Task: estimate the DFT (r2SCAN) result for monoclinic Hf3ZrC2Si2 in Pm (remark: doubtful: the cell and its end members may not have kept one structure).
Answer: energy of mixing from Zr2CSi and Hf2CSi in the Pmc21 structure -0.033 meV/atom

Q: What does DFT-PBE give for B27 TiSi?
A: The volume is 14.9 Å³/atom.

Q: What does PBE+D3(BJ) give for a nanosheet of stibnite Sb2S3 in Pnma (2 layers)?
A: The ionization potential is 5.34 eV.

Task: estimate the PET-OMat-S (machine-learned potential) result for half-Heusler HfNiSi.
Answer: longitudinal speed of sound in a polycrystal 5.576 km/s, transverse speed of sound in a polycrystal 3.205 km/s and elastic Debye temperature 420.6 K

Q: What does DFT-PBE give for the (010) surface plane of orthorhombic NbPt2 in Immm (7.9 Å film)?
A: The density of states within about 0.2 eV of the Fermi level is 0.706 states/eV per atom.

Task: estimate the rev-vdW-DF2 result for Bi substituting for Mo in WMoSeTe3 in P3m1 (1 in 4).
Answer: lattice constant a 3.563 Å, lattice constant c 13.77 Å, mean distance from the doped site to its 6 nearest neighbours 2.934 Å and change in volume per atom 4.649 %

Q: What does DFT-PBEsol give for monoclinic Al5GaP3As3 in Cm?
A: The bulk modulus is 79 GPa.

Task: estimate the DFT-PBEsol result for a substitutional As impurity at the C site (As_{C}) (site 3 of 5) in 15R-SiC (1 in 20).
Answer: calculated widest gap near the Fermi level 0.527 eV and calculated gap between filled and empty levels 0.000 eV
In experiments on undoped SiC (15-layer polytype, R3m), the band gap is 2.99 eV (optical).

Q: What does PW91 give for the (110) surface plane of tetragonal V2ZnAl in P4/mmm (9.1 Å film)?
A: The density of states within about 0.2 eV of the Fermi level is 0.807 states/eV per atom.

Q: What does DFT (r2SCAN) give for Cs at a substitutional site (Cs_{Ba}) in bcc Ba (1 in 32)?
A: The density of states within about 0.4 eV of the Fermi level is 1.339 states/eV per atom.

Q: What does DFT-PBE give for a substitutional Al impurity at the In site (Al_{In}) (next to 4 In and 8 Pd) in orthorhombic Pd5In3 in Pbam (16.7% Al)?
A: The density of states within about 0.4 eV of the Fermi level is 0.345 states/eV per atom.

Q: What does DFT-PBEsol give for the (11-20) surface plane of trigonal In2NP in P3m1 (9.7 Å film) (remark: doubtful: it includes the strain energy of another functional's geometry)?
A: The surface energy is 0.45 J/m2.

Task: estimate the DFT-PBE result for the (110) surface of VMn in Pm-3m (11.9 Å film) (remark: doubtful: it includes the strain energy of another functional's geometry).
Answer: surface energy 3.30 J/m2

Task: estimate the DFT-PBE result for a sheet of WZrS3Te (remark: doubtful).
Answer: work function 5.24 eV

Q: What does DFT-PBEsol give for the (010) surface plane of orthorhombic Ga2AsCl in Pmn2_1 (8.4 Å film) (remark: doubtful: the cell's symmetry or starting geometry may have kept it from a lower structure)?
A: The surface energy is 0.66 J/m2.

Q: What does rev-vdW-DF2 give for tetragonal In2SnPb in I-42d (remark: doubtful: it includes the strain energy of another functional's geometry)?
A: The formation energy is 0.10 eV/atom.

Task: estimate the hybrid DFT (HSE06) result for the (001) surface plane of orthorhombic WMo2Si6 in C222 (6.6 Å film).
Answer: calculated band gap 0.00 eV

Task: estimate the GFN1-xTB (tight binding) result for Ga2AlInP4 in Pm.
Answer: volume 22.9 Å³/atom

Q: What does DFT-PBE give for the (110) surface of zircon-type ScPO4 in I41/amd (7.1 Å film)?
A: The electron affinity is 3.77 eV.

Q: What does HSE06@PBE give for the (010) surface plane of orthorhombic K2PtS2 in Immm (13.7 Å film)?
A: The ionization potential is 4.77 eV.

Task: estimate the DFT-PBEsol result for orthorhombic ordered AlSb0.875As0.125 in Fmm2.
Answer: electron effective mass 0.22 m_e

Task: estimate the DFT-PBEsol result for orthorhombic Ta3Ge4Si2 in C222.
Answer: bulk modulus 177 GPa

Task: estimate the hybrid DFT (HSE06) result for a sheet of Ga2TeS (remark: doubtful).
Answer: electron affinity 3.81 eV

Task: estimate the HSE06@PBE result for the (010) surface plane of monoclinic ordered CdSe0.25Te0.75 in Cm (4.6 Å film).
Answer: ionization potential 6.12 eV

Task: estimate the DFT (r2SCAN) result for a substitutional Si impurity at the B site (Si_{B}) in orthorhombic AlBN2 in Pmc2_1 (1 in 16).
Answer: calculated widest gap near the Fermi level 2.508 eV and calculated gap between filled and empty levels 1.427 eV

Q: What does DFT-PBE give for orthorhombic Ta2NbGe6 in C222?
A: The lattice constant a is 5.000 Å, the lattice constant b is 8.659 Å, the lattice constant c is 6.813 Å, the density is 10.03 g/cm³, the mean distance to the nearest neighbour is 2.684 Å and the shortest distance between two atoms is 2.679 Å.

Task: estimate the DFT-PBEsol result for a neutral vacancy on the Ta sublattice (V_{Ta}) (site 2 of 2) in orthorhombic Hf2Ta3C5 in Immm (30-atom cell, from the pure elements).
Answer: formation energy 5.54 eV

Task: estimate the HSE06@PBE result for the (110) surface plane of monoclinic CaBrCl in P2/m (14.2 Å film).
Answer: ionization potential 7.79 eV

Task: estimate the rev-vdW-DF2 result for a (110)-oriented slab of ScAg (about 10 Å thick, with Li for the outermost Sc).
Answer: density of states within about 0.2 eV of the Fermi level 0.593 states/eV per atom

Task: estimate the DFT-PBE result for a substitutional Te impurity at the Se site (Te_{Se}) in a sheet of ordered InSe0.5S0.5 (1 in 9).
Answer: substitution energy 0.50 eV

Q: What does DFT (r2SCAN) give for VCo2Sn in Fm-3m?
A: The magnetic moment is 0.75 μB/atom.
As measured, it has a saturation moment per atom of 0.3 μB (L2_1).

Task: estimate the DFT (LDA) result for the (110) surface plane of tetragonal NbAs in I4_1md (8.5 Å film).
Answer: work function 4.28 eV